DFT results

Crystal  Symmetry  System  Method  Remark  Average volume per atom [Å³/atom]  experimental value
tetragonal Sr-Be-Ti-Pb compound SrBeTiPb2  P4/nmm, No. 129  +0.75% biaxial strain in the (001) plane  PET-OMat-S (machine-learned potential)  -  25.1  -
O1-nickel(IV) oxide  -  +1.5% biaxial strain in the (0001) plane  PBE+D3(BJ)  -  10.2  -
orthorhombic Mn2SeSO8  Amm2, No. 38  -  PBEsol  -  12.5  -
trigonal ordered Ta0.5Nb0.5N  P321, No. 150  -0.75% uniaxial strain along [1-100]  PBEsol  -  11.2  -
hexagonal HfMoN2 (hafnium molybdenum nitride)  P-6m2, No. 187  -1.6% uniaxial strain along [1-100]  PET-OMat-S (machine-learned potential)  -  12.6  -
trigonal SrNbPS6  P312, No. 149  -  LDA  -  22.1  -
tetragonal anhydrous beryllium sulfate  I-4, No. 82  -  PBEsol  -  11.9  volume 11.59 Å³/atom (diffraction)
α-cadmium indium selenide  -  -3.6% uniaxial strain along [100]  PBE+D3(BJ)  -  28.6  -
monoclinic NbTi3O8 (niobium titanium oxide)  C2/m, No. 12  -3% biaxial strain in the (001) plane  PET-OMat-S (machine-learned potential)  -  10.8  -
orthorhombic Ba2LaCu2TlO7  Pmm2, No. 25  -  r2SCAN  -  14.9  -
cubic yttrium orthoscandate  Pm-3m, No. 221  -  PBE  -  12.9  -
orthorhombic Co-Fe compound CoFe  Cmmm, No. 65  at 8 GPa  EAM (force field)  -  10.9  CoFe (Pm-3m) at ambient pressure: volume 11.66 Å³/atom (diffraction)
ThP  Pm-3m  -  r2SCAN  -  22.5  ThP (Fm-3m): volume 24.69 Å³/atom (diffraction)
monoclinic nickel hexathiohypodiphosphate  C2/m, No. 12  +3.6% uniaxial strain along [010]  PBE+D3(BJ)  not the ground state  18.0  -
demicheleite-(Br) (bismuth thiobromide)  -  +2% biaxial strain in the (010) plane  PBE+D3(BJ)  -  27.6  unstrained BiSBr (Pnma): volume 26.00 Å³/atom (diffraction)
trigonal Zn6SeTe5  P3m1, No. 156  -2% uniaxial strain along [1-100]  vdW-DF-cx  -  27.2  -
zinc-blende magnesium monosulfide  -  -  SCAN  -  22.4  MgS (Fm-3m): volume 17.61 Å³/atom (diffraction)
orthorhombic Sr2HfTiO6 (strontium hafnium titanium oxide)  Amm2, No. 38  -0.75% biaxial strain in the (001) plane  LDA  -  12.5  -
rhombohedral GeSiCSn  R3m, No. 160  -  LDA  -  17.7  -
monoclinic La-Y-Pt-Bi compound LaY3Pt4Bi4  Cm, No. 8  -  PET-OMAD-S (machine-learned potential)  -  25.2  -
monoclinic Nb3WO8 (niobium tungsten oxide)  C2/m, No. 12  -1.5% uniaxial strain along [010]  PBEsol  -  11.4  -
ilmenite-type MnNiO3  -  -1.6% biaxial strain in the (11-20) plane  PBEsol  -  8.9  -
tetragonal W4BTe  I-4m2, No. 119  -  PBE  -  17.4  -
orthorhombic Fe-Co-Ni compound FeCoNi  Imm2, No. 44  +1.5% uniaxial strain along [010]  LDA  -  10.2  -